Calculated properties

pyrite-type PtSb2
functional: HSE06+D3
mean atomic volume: 21.5 Å³/atom
lab value: volume 22.28 Å³/atom (diffraction)

spinel ZnCr2S4 (Fd-3m, No. 227)
functional: r²SCANh
remark: without LO-TO splitting
highest-frequency Γ mode without LO–TO splitting: 393 1/cm

Dy4GaSbS9 (Aea2), on the r2SCAN structure
functional: PBE0
remark: 4f levels left out
computed bandgap: 3.82 eV
lab value: band gap 2.58 eV (orthorhombic)

AlI3 (P21/c, No. 14)
functional: LAK
mean atomic volume: 43.5 Å³/atom
lab value: volume 41.17 Å³/atom (diffraction)

NaB3O5 (P21/c)
functional: BEEF-vdW
formation enthalpy: -2.38 eV atom⁻¹
lab value: formation enthalpy -2299.1 kJ/mol (monoclinic, 298 K)

Ni2SiO4 (Fd-3m)
functional: vdW-DF3-opt2
spin magnetic moment μS on the nickel atom: 1.54 μ_B
lab value: Ni2SiO4 (Pnma): ordered moment 2.08 μB (for Ni, 2 K, neutron powder diffraction)

W10O29 (P2/m, No. 10)
functional: HSE06+D3
cell parameter a: 11.969 Å
cell length b: 3.754 Å
unit-cell parameter c: 23.536 Å
β: 94.34 °
lab value: a = 12.08, b = 3.782, c = 23.62 Å (polycrystal, powder X-ray diffraction, on the paper's own axes)

TlPbI3 (Cmcm, No. 63), on the r2SCAN+rVV10 structure
functional: G0W0 from PBE
computed bandgap: 3.13 eV
lab value: band gap 2.3 eV

monoclinic TaNi3
functional: r²SCAN
magnetization M: 0.00 Bohr magnetons per atom

T′-Nd2CuO4
functional: BEEF-vdW
remark: 4f moments left out
spin magnetic moment μS on the copper atom: 0.07 μ_B
lab value: ordered moment 0.46 μB (for Cu, neutron scattering)

stibnite Sb2S3 (Pnma), on the r2SCAN+rVV10 structure
functional: GLLB-SC
computed bandgap: 2.21 eV
lab value: band gap 1.78 eV (direct)

α-Fe2O3 (R-3c)
functional: B3LYP
mean atomic volume: 10.3 Å³/atom
lab value: volume 10.06 Å³/atom (diffraction)

lacunar spinel GaMo4S8 (F-43m, No. 216)
functional: PBE+D3
spin magnetic moment μS on the molybdenum atom: 0.15 μ_B

NaInSe2 (R-3m, No. 166), on the r2SCAN structure
functional: G0W0 from r²SCAN
computed bandgap: 2.29 eV

KY(TeO3)2 (Pnma, No. 62)
functional: SCAN
computed direct band gap: 3.33 eV

NaBrO3 (P213, No. 198)
functional: LDA
static relative permittivity: 6.5
lab value: static permittivity 5.7 (298 K, constant stress, at 1 kHz)

CaFeSi2O6 hedenbergite
functional: revPBE
computed bandgap: 0.51 eV

Cs2HgSn3Se8 (P212121, No. 19)
functional: PBE+D3
cell parameter a: 7.954 Å
cell length b: 12.554 Å
unit-cell parameter c: 18.543 Å
lab value: a = 7.92, b = 12.666, c = 18.538 Å (293 K, diffraction, on the paper's own axes)

FeB-type YPt
functional: rev-vdW-DF2
cell parameter a: 7.002 Å
cell length b: 4.502 Å
unit-cell parameter c: 5.548 Å

K2Ca(CO3)2 (R-3m)
functional: r²SCAN
E_coh: 5.45 eV atom⁻¹

D03 Fe3Ga
functional: MS2
formation enthalpy: -0.08 eV atom⁻¹

CuCrO2 (R-3m, No. 166)
functional: rVV10
spin magnetic moment μS on the chromium atom: 2.32 μ_B
lab value: ordered moment 2.8 μB (single crystal, for Cr, 5 K, neutron diffraction)

ZnBr2 (I41/acd, No. 142)
functional: PBEsol
computed bandgap: 3.35 eV

In(OH)3 (R-3, No. 148)
functional: vdW-DF3-opt2
formation enthalpy: -1.34 eV atom⁻¹
lab value: In(OH)3 (Im-3): formation enthalpy -895 kJ/mol, or -1.33 eV/atom (298 K)

CePO4 (P21/c, No. 14)
functional: optB88-vdW
computed direct band gap: 0.24 eV

CdCr2Se4 spinel
functional: rVV10
cell parameter a: 10.926 Å
lab value: a = 10.755 Å (spinel)

α-SrSiO3 (C2/c, No. 15)
functional: revPBE
computed bandgap: 4.71 eV

NaInTe2 (I4/mcm, No. 140)
functional: r²SCANh
formation enthalpy: -0.78 eV atom⁻¹

MgCu2-type ZrV2
functional: BEEF-vdW
magnetization M: 0.00 Bohr magnetons per atom

CdI2-type CoBr2
functional: RPBE
formation enthalpy: -0.33 eV atom⁻¹
lab value: formation enthalpy -215.7 kJ/mol, or -0.7452 eV/atom (hexagonal, 298 K)

inyoite (CaB3O3(OH)5·4H2O)
functional: B3LYP
mean atomic volume: 8.9 Å³/atom

La5Si3 (I4/mcm)
functional: HSE06
cell parameter a: 8.025 Å
unit-cell parameter c: 14.023 Å
lab value: a = 7.976, c = 14.107 Å (diffraction)